Calculated properties

[PET-OMat-S (machine-learned potential)] CaPbH4 (space group P-6m2): average volume per atom = 12.1 Å³/atom
[TPSS] AlN (aluminium nitride) (space group #216) (remark: doubtful): harmonic average of the effective mass of holes over crystal directions = 0.641 m₀
[MACE-MPA-0 (machine-learned potential)] Sr2MgWO6 (space group Fm-3m): average volume per atom = 12.9 Å³/atom
[PET-OMat-S (machine-learned potential)] Ta2NbCo9 (space group P-3m1), -1.5% uniaxial strain along [11-20]: energy relative to the unstrained structure = 2.889 meV/atom, uniaxial tensile stress (negative in compression) = -5.229 GPa
[PET-OMat-S (machine-learned potential)] PdAl2Sn2 (space group P-3m1): average volume per atom = 21.8 Å³/atom
[DFT (LDA)] TaMoN2 (space group #187) (remark: doubtful: it includes the strain energy of another functional's geometry): formation enthalpy = -1.14 eV per atom
[SevenNet-l3i5 (machine-learned potential)] MnTe (manganese monotelluride) (space group #194), (0001) plane strained biaxially by +2% (remark: doubtful: it relaxed to a cell whose proportions differ from the given one's by over 8%): average volume per atom = 23.3 Å³/atom [experiment: unstrained MnTe (Fm-3m): volume 26.73 Å³/atom (diffraction)]
[WC+SOC] CuAu-ordered In0.5Ga0.5P (space group #115): computed smallest valence-to-conduction band gap at the same k-point = 0.602 eV [experiment: In0.5Ga0.5P (alloy, F-43m): band gap 1.9 eV (298 K, direct, random alloy (disordered Ga/In))]
[DFT-PBEsol] IrCu2 (space group #139), (110) plane strained biaxially by -1.5%: cell parameter a = 2.637 angstrom, cell parameter along the c axis = 10.53 angstrom, mass per unit volume = 14.49 g/cm³, ⟨dNN⟩ = 2.504 angstrom, minimum first-shell coordination distance d_min of Cu = 2.468 angstrom, d_max from Cu to its first coordination shell = 2.637 angstrom
[DFT-PBEsol] YSc4GaN6 (space group #8), (100) plane strained biaxially by +1%: harmonic average of the effective mass of holes over crystal directions = 0.418 m₀, energy relative to the unstrained structure = 2.928 meV/atom, ⟨σ∥⟩ (tension positive) = 4.203 GPa
[DFT-r2SCAN] GaPO4 (gallium(III) phosphate) (space group #82), +3.6% strain applied along the [110] axis: effective mass of electrons = 0.55 m₀
[DFT-PBEsol] Li2FeCuO4 (space group #119): magnetic moment per atom = 0.48 μB/atom